InB4PAs4 in #82; r²SCAN+rVV10; formation energy from the elements: 0.0 eV/atom
Mo3AlGa2Sb3 in #42, -1.6% (100) biaxial strain; DFT-r2SCAN; unit-cell parameter a: 4.921 Å; length of lattice vector b: 14.44 Å; unit cell dimension c: 8.464 Å; mass density: 9.049 g cm⁻³; mean nearest-neighbour distance: 2.738 Å; shortest center-to-vertex distance in the Sb coordination polyhedron: 2.726 Å
Sn3GeO8 in #12; DFT-r2SCAN; volume: 11 Å³/atom
Li2In2S3Se in #5; DFT-HSE06; theoretical band gap: 3.1 eV
Cs2HfCl4Br2 in #139; DFT-r2SCAN; mass density: 4.082 g cm⁻³; mean nearest-neighbour distance: 2.784 Å; unit-cell parameter a: 7.589 Å; unit cell dimension c: 10.54 Å; average nearest-neighbor distance at the 12-coordinate Cs site: 3.776 Å
Al5As2P3 in R3m; r²SCAN+D4; theoretical band gap: 1.6 eV
IrPb in #63; rev-vdW-DF2; volume: 22 Å³/atom; vs experimental value: IrPb (P63/mmc): volume 19.21 Å³/atom (diffraction)
BeSnPAs in #24; DFT-PBEsol; electron effective mass m*: 0.30 m₀
V4InZnC2 in P-6m2; DFT-PBEsol; electrical resistivity at 300 K: 31 μΩ-cm
NbRu in #129; SOGGA11; theoretical band gap: 0.0 eV
In4NPAs2 in #160; DFT-PBEsol; volume: 24 Å³/atom
Cs2LiAlH6 in P-3m1; mBJ+SOC; theoretical band gap: 4.8 eV
TiSiC2 in #115; GW (G0W0@PBEsol); theoretical band gap: 0.8 eV
CaTi2Cu3 in #123, fixed CaTi2Ir3 cell; MS1; net spin moment: 0.3 Bohr magnetons per atom
CaAg2GeSi in #107; DFT-r2SCAN; formation energy from the elements: -0.3 eV/atom
V6Mo in R-3; MACE-MPA-0 (machine-learned potential); Voigt–Reuss–Hill shear modulus: 37.58 GPa; Hill Young's modulus EH: 105.8 GPa; stiffness matrix element C11: 239.1 GPa; stiffness matrix element C12: 167.0 GPa; stiffness matrix element C13: 172.2 GPa; stiffness matrix element C33: 235.9 GPa